Computed values

compound & space group & case & theory & remark & result & observed \\
\hline
GaAlP2 & P3m1 & (11-20) surface, 9.6 Å film & LDA & doubtful: it includes the strain energy of another functional's geometry & surface energy 0.99 J/m2 & - \\
AlB2-type HfB2 & P6/mmm & (11-20) surface, 10.9 Å film & LDA & doubtful: it includes the strain energy of another functional's geometry & surface energy 4.38 J/m2 & - \\
Cu3Sn & P6_3/mmc, hexagonal & - & BLYP & - & average DOS within approximately ±0.2 eV of the Fermi level 0.282 states/eV per atom & - \\
thallium bismuth selenide & R-3m, rhombohedral & (11-20) facet, d_slab = 6.5 Å & PBE & - & surface energy 0.46 J/m2 & - \\
antifluorite magnesium stannide & - & - & LDA & - & average DOS within approximately ±0.4 eV of the Fermi level 0.111 states/eV per atom & - \\
TaWS2Se2 & P3m1, trigonal & - & optB86b-vdW & - & average DOS within approximately ±0.4 eV of the Fermi level 0.351 states/eV per atom & - \\
HfTa2ZrNbC5 & Imm2, orthorhombic & (010) facet, d_slab = 9.0 Å & r2SCAN & - & average DOS within approximately ±0.2 eV of the Fermi level 0.237 states/eV per atom & - \\
Cr & Im-3m & (111) surface, 8.9 Å film & r2SCAN+rVV10 & - & average DOS within approximately ±0.2 eV of the Fermi level 0.842 states/eV per atom & - \\
LaYNb2O8 & C2, monoclinic & Ta replacing Nb (Ta(Nb)) (site 2 of 2), substitution level 1/4 & r2SCAN & doubtful: it includes the strain energy of another functional's geometry & substitution energy -1.11 eV & - \\
CoNiSi4 & R-3m, rhombohedral & neutral vacant Co site (Va(Co)), 24-atom supercell, referenced to the pure elements & PBEsol & - & formation energy E_f 3.11 eV & - \\
gold & - & (111) facet, d_slab = 14.5 Å & EAM (force field) & - & surface energy 0.79 J/m2 & Au (fcc, Fm-3m): mean surface energy = 1.4 J/m² (solid surface tension) \\
Cs2NaLiH4O4 & Cm, monoclinic & - & PBEsol & - & volume 16.6 Å³ per atom & - \\
CsCl-type CsI & Pm-3m & (110) surface, 19.1 Å film & PBE & - & theoretical direct band gap 3.549 eV & bulk CsI (Pm-3m): band gap = 6.2 eV \\
Hf3ZrO8 & Amm2, orthorhombic & Ta replacing Hf (Ta(Hf)) (site 1 of 2), substitution level 1/6 & r2SCAN & - & cell spin magnetic moment 1 Bohr magnetons & - \\
Si3GeSn2 & P3m1, trigonal & (11-20) facet, H-passivated thin film, t = 4.1 Å & r2SCAN & - & CBM depth below vacuum 3.00 eV & - \\
WMoTe4 & Pmn2_1, orthorhombic & freestanding sheet, N = 2 layers & LDA & - & average DOS within approximately ±0.2 eV of the Fermi level 0.239 states/eV per atom & - \\
Ni2SbAs & P-6m2, hexagonal & (11-20) facet, d_slab = 11.3 Å & PBEsol & - & average nearest-neighbour interatomic distance 2.408 Å; separation of the film's two opposite outermost atomic planes 9.752 Å; shortest interatomic distance d_min 2.314 Å & - \\
SnGeSSe & Pmc2_1, orthorhombic & freestanding sheet, N = 3 layers & rev-vdW-DF2 & doubtful & E_vac − E_VBM 5.01 eV & - \\
hafnium titanate & P2/c, monoclinic & - & PBEsol & - & lattice constant a 5.462 Å; b-axis lattice constant 5.475 Å; c lattice constant 5.738 Å; calculated density 6.370 g cm⁻³; average nearest-neighbour interatomic distance 1.944 Å; conventional unit cell angle β 118.1 ° & HfTiO4 (Pbcn): density = 7.21 g/cm³ \\
Fe2GeSi & P2_1, monoclinic & - & PBE & - & formation energy -0.27 eV/atom & - \\
C49 hafnium disilicide & Cmcm, orthorhombic & neutral vacant Si site (Va(Si)) (next to 6 Hf and 2 Si), Hf-rich case, periodic cell with 30 atoms & MACE-MPA-0 (machine-learned potential) & - & formation energy E_f 0.14 eV & - \\
Hf2ZrWO8 & P-4m2, tetragonal & - & PBE & - & volume 10.9 Å³ per atom & - \\
YSc5N6 & P-3m1, trigonal & neutral vacant Sc site (Va(Sc)) (site 2 of 3), 36-atom simulation cell & LDA & doubtful & average DOS within approximately ±0.4 eV of the Fermi level 0.281 states/eV per atom & - \\
VPtNi & Pmmm, orthorhombic & (110) facet, d_slab = 8.5 Å & MACE-MPA-0 (machine-learned potential) & - & surface energy 1.94 J/m2 & - \\